Computed values

When the (100) surface of Au3Ag4In2 (space group C2/m) (8.8 Å film) is calculated with DFT-r2SCAN, the E_surf is 0.9 J/m2.
When a neutral Si monovacancy (site 1 of 3) in SnGe12Si3 (space group Pm) (32-atom cell) is calculated with optB88-vdW, the computed energy gap between occupied and unoccupied states is 0.000 eV.
We ran DFT-r2SCAN on the (100) surface of Zr2AuGe2 (space group P4/mbm) (10.2 Å film) and found that its work function is 3.6 eV.
When a neutral O monovacancy (site 1 of 2) in hollandite KCr4O8 (26-atom cell, from the pure elements) is calculated with DFT-HSE06 (remark: doubtful: it includes the strain energy of another functional's geometry), the E_form is 2.4 eV.
When WRuNiSi3 (space group R3m) is calculated with r²SCAN+rVV10 (remark: doubtful: it includes the strain energy of another functional's geometry), the ΔHf is -0.2 eV per atom.
When Zr3Ti2S10 (space group C2/m) is calculated with MS1, the orientationally averaged effective hole mass (harmonic average) is 0.727 m₀.
When a (10-11) slab of Ta5Nb2Ni6 (space group R-3m) (12.5 Å film) is calculated with DFT-r2SCAN, the DOS within ~0.2 eV of EF is 1.030 states/eV per atom.
We ran DFT-r2SCAN on a Sb atom occupying a Cd lattice site in Cu2CdSiS2Se2 (space group C2) (1 in 4) and found that its substitution energy is 2.7 eV.
We ran PBEsol+SOC on a (11-20) slab of IrCo3Ni2 (space group P3m1) (3.8 Å film) and found that its magnetic moment is 1.3 μ_B/atom.
When the (11-20) surface of In3AlN4 (space group R-3m) (4.8 Å film) is calculated with MACE-MPA-0 (machine-learned potential), the E_surf is 1.5 J/m2.
When MnFe6Al5 (space group Cmmm) is calculated with BLYP, the magnetic moment is 0.4 μ_B/atom.
We ran DFT-PBEsol on a neutral Cl monovacancy (site 2 of 2) in Cs2IrFCl5 (space group I4mm) (36-atom cell) and found that its DOS within ~0.4 eV of EF is 0.648 states/eV per atom, its DOS spin polarization near EF is -30.49 %, its net μ_spin per cell is 2.997 Bohr magnetons and its largest atomic spin magnetic moment is 0.433 Bohr magnetons.
We ran DFT-HSE06 on the (100) surface of Sn3Sb2As (space group I4/mmm) (8.5 Å film) and found that its DOS within ~0.2 eV of EF is 0.397 states/eV per atom.
We ran DFT-HSE06 on a (100) slab of CdZn4S5 (space group Imm2) (5.8 Å film) and found that its mean NN distance is 2.309 Å, its slab thickness between the outermost nuclei is 4.327 Å and its closest atom–atom distance is 2.263 Å.
When a Pd atom occupying a Cu lattice site in delafossite CuGaO2 (25% Pd) is calculated with PBEsol+SOC (remark: doubtful), the net μ_spin per cell is 0.402 Bohr magnetons, the largest atomic spin magnetic moment is 0.158 Bohr magnetons and the maximum absolute m_orb over all atomic sites is 0.012 Bohr magnetons.
We ran rVV10 on a neutral Nb monovacancy (next to 6 Se) in NbMoSSe3 (space group Pmm2) (24-atom cell) (remark: doubtful: the cell, or its vacuum, may be too small for this result) and found that its DOS within ~0.4 eV of EF is 0.459 states/eV per atom.
We ran DFT-HSE06 on CaMg2Hg3O6 (space group C2/m) and found that its bulk modulus B is 90 GPa.
We ran r²SCAN+SOC on a (100) slab of BaRu2Ge2 (space group Fddd) (9.5 Å film) and found that its DOS within ~0.2 eV of EF is 0.674 states/eV per atom.
We ran DFT-PBEsol on the (010) surface of SrTlO2Br (space group P21/m) (8.7 Å film) and found that its conduction band minimum below the vacuum level is 3.6 eV.
When CdSnO3 (space group R3c) is calculated with DFT-PBEsol, the ΔHf is -1.5 eV per atom.
When Nb2Co3Al (space group P63/mmc) is calculated with DFT-r2SCAN, the DOS within ~0.4 eV of EF is 1.193 states/eV per atom, the shear modulus (VRH average) is 84.97 GPa, the E_VRH is 226.1 GPa, the c11 is 403.2 GPa, the c12 is 121.7 GPa and the c13 is 145.6 GPa.
We ran SCAN on a (001) slab of low cristobalite (SiO2) (7.0 Å film) and found that its computed direct band gap is 4.182 eV. In the lab, bulk SiO2 (P42/mnm) shows an optical gap of 8.75 eV (single crystal, 290 K, optical absorption threshold).
We ran r²SCAN+rVV10 on a Cr atom occupying a vanadium lattice site in Zr2TiVC4 (space group R3m) (1 in 4) and found that its substitution energy is 1.2 eV.
We ran MACE-MPA-0 (machine-learned potential) on a neutral Zr monovacancy (next to 6 N) in Zr8In2C3N3 (space group P-3m1) (48-atom cell, from the pure elements) and found that its E_form is 3.1 eV.
We ran DFT-PBEsol on a (110) slab of Hf2Nb2Zn (space group I4/mmm) (7.0 Å film) and found that its work function is 4.4 eV.
When SrAsH (space group P21/m) is calculated with BEEF-vdW, the electron band mass is 0.44 m₀.
When Pt10SeS7 (space group P1) is calculated with PET-MAD-S 1.6 (machine-learned potential), the speed of sound (shear waves, polycrystal) is 2.270 km/s and the Debye temperature ΘD from the average sound velocity is 293.5 K.
When Al2SiO5 (space group Cmcm) is calculated with DFT-HSE06 (remark: doubtful: it includes the strain energy of another functional's geometry), the ΔHf is -3.0 eV per atom. When Al2SiO5 (phase not stated) is measured, the formation enthalpy is -2590.3 kJ/mol (298 K).
We ran HSE06+D3(BJ) on a P atom occupying a Se lattice site in Ta3WS6Se2 (space group Imm2) (1 in 4) and found that its DOS within ~0.4 eV of EF is 0.327 states/eV per atom.
When Mo3PtS4Te4 (space group R3m) is calculated with DFT-HSE06, the computed bandgap is 0.0 eV.
When Sn3GeTe4 (space group Amm2) is calculated with r²SCAN+rVV10, the mean separation ⟨d⟩ between tin and its 6 closest neighbors is 3.134 Å.
We ran DFT-PBEsol on a (10-10)-oriented slab of Sc3Ir2In3 (about 13 Å thick (on the ordered crystal's own axes)) and found that its a-axis length is 3.259 Å, its lattice parameter b is 7.396 Å, its mean NN distance is 2.719 Å and its out-of-plane distance between the outermost atoms is 11.46 Å.